Computed values

GGA-PBEsol gives monoclinic HfSi3O8 [C2] (remark: doubtful) a direction-averaged hole mass mh (harmonic mean) of 2.198 mₑ.

When WSe2 (1H monolayer, P63/mmc) is measured, the hole mass is 0.42 m_e (monolayer, doped, scanning SET compressibility). rVV10 gives 2H-tungsten diselenide (remark: doubtful) a direction-averaged hole mass mh (harmonic mean) of 0.903 mₑ.